HSE06 predicts that ScTiO2(BO3) (space group Cc) has a total magnetic moment per atom of 0.00 Bohr magnetons per atom.
r2SCAN with spin-orbit coupling, by independent particles and with the shift to HSE06's gap, at long wavelengths gives monoclinic CaSnTe₂ (space group C2/c) (gap: HSE06, wavelength: 1064, thickness: 500) a n(0) (IPA, with SOC) of 3.65 and a Δn(ω→0) (IPA+SOC) of 0.055.
r2SCAN+U predicts that monoclinic Sm₇Mn₉O₂₈ (space group Pm) has a volume per atom of 11.4 A^3/atom.
PBEsol predicts that Zr2TiB6 (space group P6/mmm) has a resistivity ρ at 300 K of 5.9 μΩ·cm.
r2SCAN gives orthorhombic SrY₂Te₃ (space group Immm) a variation of reflectance R with polarisation at 555 nm of 4 points.
r2SCAN gives GaTaO4 (space group Cmmm) a volume per atom of 10.9 A^3/atom.
rev-vdW-DF2 predicts that rhombohedral TlBi₂As₂ (space group R3̄m) has a density ρ of 9.27 g/cm3 and an electronic density of states at the Fermi level N(EF) of 0.471 per eV per atom.
When LiFe2F6 (P42nm) is measured, the volume is 11.34 Å³/atom (diffraction). r2SCAN+U gives tetragonal LiFe₂F₆ (space group P4₂nm) a volume per atom of 11.2 A^3/atom.
r2SCAN predicts that rhombohedral Li₂Sc₂MgTi₂B₁₂ (space group R3m) has an enthalpy of formation of -0.70 eV/atom.
G0W0 from r2SCAN gives orthorhombic OsBeGe (space group Fdd2) (start: r²SCAN) a minimum direct band gap Eg (G0W0 on r2SCAN) of 1.26 eV and a ΔEg (direct minus fundamental, G0W0 from r²SCAN) of 0.00 eV.
r2SCAN gives NaB12 (space group Fm-3m) a G of 79 GPa and an elastic modulus (E) of 209 GPa.
Experimentally, TaC (B1, Fm-3m) has a shear modulus of 220 GPa (300 K). Experimentally, TaC (Fm-3m) has a Young's modulus of 560 GPa. r2SCAN gives hexagonal TaC (space group P6₃/mmc) a G of 217 GPa and an elastic modulus (E) of 534 GPa.
When ScBO3 (R-3c) is measured, the density is 3.45 g/cm³ (calcite type). HSE06 predicts that calcite-type ScBO3 (space group R-3c) has a computed lowest direct bandgap of 6.29 eV, a density ρ of 3.44 g/cm3 and an energy relative to competing phases of -20 meV atom⁻¹.
r2SCAN+rVV10 predicts that PbSn2GeTe4 (space group Cm) has a r2SCAN Boltzmann-transport lattice thermal conductivity κl along the best-conducting direction at 300 K of 1.01 W m⁻¹ K⁻¹.
r2SCAN gives the hexagonal ZrTe(213̄1) surface (space group P6̄m2) a surface energy γ of 0.95 J/m².
Boltzmann equation in PET-MAD, on a structure that the potential relaxed and DFT didn't gives HgBe4TeSe3 (space group P3m1) (temperature: 300) a fractional contribution of the wave-like channel to κph at T = 300 K from the BTE using a machine-learning potential (MLP) of 0.37 %, a Γ_4ph/Γ_total of heat-carrying modes (300 K, BTE, ML potential) of 8.5 %, a phonon mean free path at which the normalized cumulative κL reaches 0.5 (BTE with an MLFF, T = 300 K) of 47.4 nm, an a-axis lattice thermal conductivity at 300 K (BTE, machine-learned potential) of 19.84 W m⁻¹ K⁻¹, a BTE-calculated LTC along the b axis at 300 K using a machine-learning force field (MLFF) of 19.84 W m⁻¹ K⁻¹ and a c-axis phonon thermal conductivity κph at T = 300 K (Boltzmann transport equation, MLFF) of 3.89 W m⁻¹ K⁻¹.